When Fr₂Sb₃ (Fmmm) is calculated with HSE06 hybrid DFT, the computed minimum direct band gap is 0.688 eV.

When TlMgBiI₆ (P312) is calculated with TASK, the computed minimum direct band gap is 3.634 eV.

When CsKTeF₆ (P312) is calculated with DD-RSH-CAM, the computed minimum direct band gap is 8.461 eV and the median ħω of optical transitions is 15.82 eV.

When Nb2SbO7F (Cmmm) (-3% biaxial strain in the (001) plane) is calculated with DFT-LDA, the computed minimum direct band gap is 2.228 eV.

When Ag₂MgSiO₄ (I4̄) is calculated with HSE06 hybrid DFT, the computed minimum direct band gap is 2.817 eV and the median ħω of optical transitions is 10.17 eV.

We ran HSE06 hybrid DFT on InSc₃O₆ (Cm) and found that its computed minimum direct band gap is 5.342 eV.

When KBaP (F4̄3m) (under biaxial strain of +1.2% in the (110) plane) is calculated with DD-r2SCANH, the computed minimum direct band gap is 2.309 eV.

When ordered W₀.₇₅Mo₀.₂₅S₀.₅SeTe₀.₅ (P3m1) is calculated with r2SCAN meta-GGA (remark: doubtful: the smearing may have much effect on the result), the computed minimum direct band gap is 0.246 eV.

We ran rev-vdW-DF2 on PbSrPBr (R3m) (+1% uniaxial strain along [1-100]) and found that its computed minimum direct band gap is 1.425 eV.

We ran HSE06 hybrid DFT on Ag₂MgSnSTe₃ (Cc) and found that its computed minimum direct band gap is 0.860 eV.

When C₁₈H₁₀Cl₂O₂Se₂ (P1̄) (under 2 GPa) is calculated with DFT-LDA, the computed minimum direct band gap is 1.005 eV.

When AlBN₂ (C2/m) is calculated with HSE06@PBE, the computed minimum direct band gap is 4.427 eV.

We ran PBE0 on body-centered cubic Ag₃PO₄ and found that its computed minimum direct band gap is 2.651 eV and its median ħω of optical transitions is 10.99 eV.

When BiAs2InSe2Te4 (Pm) (+1.5% biaxial strain in the (001) plane) is calculated with sX-LDA, the computed minimum direct band gap is 0.462 eV.

When ordered In₀.₅Al₀.₅Te (Cm) (+3% uniaxial deformation along [100]) is calculated with HSE06 hybrid DFT, the computed minimum direct band gap is 1.007 eV, the E_strained − E_unstrained is 3.528 meV atom⁻¹ and the σ (uniaxial, tension positive) is 1.161 GPa.

When ordered Hg₀.₂₅Zn₀.₇₅S₀.₇₅Te₀.₂₅ (P3m1) is calculated with HSEsol, the computed minimum direct band gap is 0.638 eV.

We ran DFT (PBEsol) on Bi₂Pb₂O₇ (Fd3̄m) and found that its computed minimum direct band gap is 1.913 eV.

We ran GW (G0W0 from HSE06) on ordered Mg₀.₅Zn₀.₅S (P3m1) and found that its computed minimum direct band gap is 4.495 eV.

We ran SOGGA on ordered Ge₀.₈Sn₀.₂O (I4) and found that its computed minimum direct band gap is 1.067 eV.

Experiment gives unstrained ZrO2 (monoclinic, P21/c) a smallest direct gap of 5.3 eV (electron energy loss spectroscopy). When orthorhombic-I ZrO₂ (Pbca) (sheared by +1.5% between the [010] and [001] axes) is calculated with EV93, the computed minimum direct band gap is 4.044 eV.

We ran HSE06 hybrid DFT on Sc₂AlBN₄ (Pm) (constrained to the Ga₂AlBN₄ lattice) and found that its computed minimum direct band gap is 3.582 eV.

When Cu₃AuS₂ (R32) (+3% uniaxial deformation along [0001]) is calculated with HSE06 hybrid DFT, the computed minimum direct band gap is 1.960 eV.

We ran rVV10 on C₁₄H₄S₁₂ (P1̄) (under biaxial strain of +2.4% in the (010) plane) and found that its computed minimum direct band gap is 1.098 eV.

When ordered Ge₀.₅Si₀.₅O₂ (P4̄2₁m) is calculated with GW (G0W0 from PBE), the computed minimum direct band gap is 5.492 eV.